We ran r²SCAN on a (301)-oriented tetragonal VMo$_{4}$Si$_{3}$ surface in I4/mcm and found that its surface energy is 2.8 J/m².

We ran r²SCAN+rVV10 on the (130) surface of MgHg2Te3 in Imm2 and found that its surface energy is 0.3 J/m².

When tetragonal ScHf$_{4}$N$_{4}$ in I4/m is calculated with r²SCAN, the net moment is 0.0 μB per atom.

We ran r²SCAN on orthorhombic CaY$_{2}$Ge$_{4}$O$_{12}$ in Cmme and found that its volume is 13 Å³ per atom.

When π-phase Mg$_{3}$FeAl$_{9}$Si$_{5}$ is calculated with r²SCAN, the resistivity at 300 K of a square wire 8 nm wide in r2SCAN, with any correction for spin-orbit coupling is 78.8 μΩ cm, the Drude lifetime of the electrons at 300 K in r2SCAN, with any correction for spin-orbit coupling is 10.5 fs, the phonon-limited resistivity at 77 K by Ziman's formula in r2SCAN, with any correction for spin-orbit coupling is 6.26 μΩ cm, the plasma energy in r2SCAN, with any correction for spin-orbit coupling is 3.06 eV, the rise of the phonon-limited resistivity with temperature at 300 K is 0.386 % per K and the ratio of the highest to the lowest resistivity by direction in r2SCAN, with any correction for spin-orbit coupling is 1.18.

When cubic Na$_{2}$SO$_{4}$ in Fd$\bar{3}$m is calculated with r²SCAN, the volume is 11 Å³ per atom. Measurements on Na2SO4 (Cmcm) find a volume of 12.57 Å³/atom (diffraction).

When a (110)-oriented monoclinic Ag$_{3}$Se$_{4}$Cl surface in C2 is calculated with r²SCAN, the surface energy is 0.2 J/m².

When rhombohedral Li$_{8}$RhO$_{6}$ in R$\bar{3}$ is calculated with HSE06, the calculated least direct gap is 1.75 eV and the calculated band gap with spin-orbit coupling is 1.74 eV.

When monoclinic Cs$_{2}$BeO$_{2}$ in P2$_{1}$/c is calculated with r²SCAN, without spin-orbit coupling, over all directions, the mean electron mass is 0.43 electron masses.

We ran r²SCAN on Ag2Au8In in C2/m and found that its density is 15.38 g/cm³, its energy above competing phases is 32 meV/atom, its cohesive energy is 3.29 eV/atom and its states at Fermi level is 0.27 per eV per atom.

When Fe2CoGa in F-43m is calculated with r²SCAN, the largest atomic moment is 2.79 μB, the magnetisation is 1.60 T, the size of the spin polarisation at Fermi level is 51 % and the lead of parallel spins over the best other order is 103 meV per magnetic atom. Measurements on Fe2CoGa (L2_1, Fm-3m) find a saturation moment per atom of 1.27 μB.

When monoclinic InGaSnO$_{5}$ in P2/m is calculated with perturbation theory (r²SCAN), the electronic permittivity, as AMSET was given it is 3.8.

When tetragonal HgBeSe$_{2}$ in I$\bar{4}$2d is calculated with AMSET without the carriers' screening of phonons (r²SCAN's bands fitted to HSE06's, with spin-orbit coupling), the share of polar phonons in the pure crystal's scattering of electrons at 900 K is 97 %, the ratio of the best axis's peak power factor with electrons at 900 K by AMSET to the worst axis's at that doping is 1.6, the peak power factor with electrons at 900 K by AMSET along the best axis is 3.8 μW/(cm K²), the conductivity with 10¹⁹ electrons per cm³ at 900 K by AMSET is 61 S/cm and the mobility with 10¹⁹ electrons per cm³ at 900 K by AMSET is 38 cm²/(V s).

When ScGaS3 in Cmc21 is calculated with HSE06+D3, the volume is 20 Å³ per atom.

When a (100)-oriented GdFeO3-type BiMnO$_{3}$ surface is calculated with r²SCAN+rVV10, the ionization potential is 5.0 eV.

When tetragonal Cu$_{2}$MgSiS$_{4}$ in I$\bar{4}$2m is calculated with an optimally tuned hybrid (PBE-based, with a spin-orbit correction), the calculated excess of the least direct gap over the band gap, by the optimally tuned hybrid is 0.00 eV.

We ran r²SCAN+rVV10, with independent particles on monoclinic Li$_{3}$Mg$_{2}$Sn$_{3}$ in C2/m and found that its film's extinction coefficient k at 193 nm is 1.86 and its film's refractive index n at 193 nm is 0.39.

When a (110)-oriented cubic Ti$_{2}$MnBe surface in Fm$\bar{3}$m (non-spin-polarized) is calculated with r²SCAN, the work function is 4.2 eV.

We ran r²SCAN on rhombohedral Y$_{4}$NiS$_{3}$ in R$\bar{3}$m and found that its density is 4.93 g/cm³, its energy above competing phases is 58 meV/atom, its cohesive energy is 5.51 eV/atom and its states at Fermi level is 0.51 per eV per atom.

We ran HSE06 on monoclinic TiS$_{3}$ in P2$_{1}$/m and found that its calculated band gap is 1.1 eV. Experiment gives it a band gap of 1.3 eV.

We ran HSE06 on monoclinic Rb$_{2}$GeS$_{3}$ in C2/m and found that its calculated band gap is 3.4 eV.

When trigonal Ba$_{2}$Tl$_{3}$Sn in P3m1 is calculated with r²SCAN, for the best-conducting or the mean polarisation (remark: above a zero of ε1 at 0.45 eV that is too damped to count), the energy of the lowest plasmon for the best-conducting or the mean polarisation is 9.36 eV.

We ran r²SCAN+rVV10, without spin-orbit coupling, over all directions on KTlGeS3 in C2/m and found that its mean electron mass is 1.07 electron masses.

We ran strained cells' stresses (r²SCAN+rVV10) on tetragonal Ga$_{2}$SiTe in I$\bar{4}$2d (temperature: 300, carriers: electrons, doping: 19) and found that its longitudinal modulus, as AMSET was given it is 107 GPa.